DFT results

rSCAN gives the fcc nickel(001) surface (10.4 Å film) (remark: doubtful) a net magnetic moment of 0.76 μB per atom.
r2SCAN meta-GGA gives the (11-20) surface of WC-type NbN [P-6m2] (8.9 Å film) (remark: doubtful: it includes the strain energy of another functional's geometry) a surface energy of 3.20 J/m².
PET-OMAD-S (machine-learned potential) gives the (11-20) surface of Ti2AlC MAX phase [P63/mmc] (6.1 Å film) a surface energy of 2.53 J/m².
r2SCAN meta-GGA predicts that the point defect Ga_Zn in orthorhombic zinc monoantimonide (12.5% Ga) has a lattice constant a of 6.236 Å, a lattice constant b of 7.792 Å, a lattice constant c of 8.190 Å, a mean distance from the doped site to its 5 nearest neighbours of 2.809 Å and a change in volume per atom of 1.710 %.
optB86b-vdW predicts that the point defect C_N in tungsten mononitride [P3m1] (under +1.2% of biaxial strain in the (0001) plane, 1 in 18) has a density of states within about 0.4 eV of the Fermi level of 0.515 states/eV per atom.
rSCAN gives a nanosheet of rhombohedral germanium monoselenide [R3m] (3 layers) (remark: doubtful: the gap is so narrow that the bands may be crossed or inverted) a computed smallest direct gap of 0.395 eV. Experimentally, GeSe (Pnma) has a smallest direct gap of 1.52 eV (nanostructure, 4 layers, diffuse reflectance).
revTPSS predicts that a neutral O vacancy in calcite CaCO3 [R-3c] (30-atom cell) has a computed widest gap near the Fermi level of 3.545 eV and a computed gap between filled and empty levels of 3.545 eV.
DFT (PBEsol) predicts that GeC3Si6 [Cm] has a density of 3.252 g/cm³, a mean distance to the nearest neighbour of 1.899 Å, a lattice constant a of 11.40 Å, a lattice constant b of 3.334 Å, a lattice constant c of 8.465 Å and a β of the conventional cell of 118.4 °.
optB88-vdW predicts that the cesium hexafluoroantimonate(11-20) surface [R-3] (11.3 Å film) has an ionization potential of 9.59 eV.
HSE06@PBE predicts that α-lithium metaaluminate (under +1% of biaxial strain in the (0001) plane ({111} on the underlying cubic axes)) has a computed widest gap near the Fermi level of 8.033 eV and a computed gap between filled and empty levels of 8.033 eV.
DFT (PBEsol) predicts that a nanosheet of In12TeSe10S has an ionization potential of 5.95 eV.
DFT (PBEsol) gives Na5CuSb2 [R-3m] a formation energy of -0.32 eV per atom.
DFT (PBEsol) gives the point defect Sn_In in Y2ScInN4 [I-4m2] (1 in 4) a substitution energy of 0.50 eV.
DFT (PBEsol) predicts that the AlCu(10-10) surface [R-3m] (6.4 Å film) has a density of states within about 0.2 eV of the Fermi level of 0.318 states/eV per atom.
DFT (PBE) predicts that the point defect V_F^{×} (site 3 of 4) in CsP4F13 [I-4] (36-atom cell, from the pure elements) has a formation energy of 4.54 eV.
r2SCAN meta-GGA gives the β-cuprous chloride(10-10) surface (13.2 Å film) (remark: doubtful: the cells may differ in a second way, such as a distortion that only some of them made, so their differences needn't come from the stated change) an electron affinity of 4.00 eV.
PBE+D3(BJ) gives ZnSiS3 [R3m] a density of states within about 0.2 eV of the Fermi level of 0.236 states/eV per atom.
DFT-LDA predicts that the point defect Bi_Se in Mo2SeTe3 [P3m1] (1 in 4) (remark: doubtful: it includes the strain energy of another functional's geometry) has a substitution energy of 1.87 eV.
DFT (PBE) gives the point defect V_S^{×} in Li2Be2GeS [P4mm] (24-atom cell) a mean outward shift of the defect site's first shell of neighbours of -0.011 Å and a largest shift of a host atom of 0.093 Å.
PET-MAD-S 1.6 (machine-learned potential) gives the AgCu2Sn(100) surface [Pmmn] (4.4 Å film) a surface energy of 0.90 J/m².
DFT (PBEsol) predicts that the PdPt5Ge3(010) surface [Amm2] (5.9 Å film) has a mean distance to the nearest neighbour of 2.512 Å, a distance between the film's outermost nuclei of 4.176 Å and a shortest distance between two atoms of 2.506 Å.
DFT (PBEsol) predicts that the TaMoN2(10-10) surface [P-3m1] (5.0 Å film) (remark: doubtful) has a density of states within about 0.2 eV of the Fermi level of 0.350 states/eV per atom.
DFT (PBE) gives the ScMnNi2P2(010) surface [Pmc21] (6.9 Å film) a work function of 2.72 eV.
r2SCAN meta-GGA gives LaThZn [Ima2] a density of 8.770 g/cm³, a mean distance to the nearest neighbour of 3.039 Å, a lattice constant a of 5.281 Å, a lattice constant b of 7.905 Å, a lattice constant c of 7.916 Å and a mean distance from Th to its 15 nearest neighbours of 3.642 Å.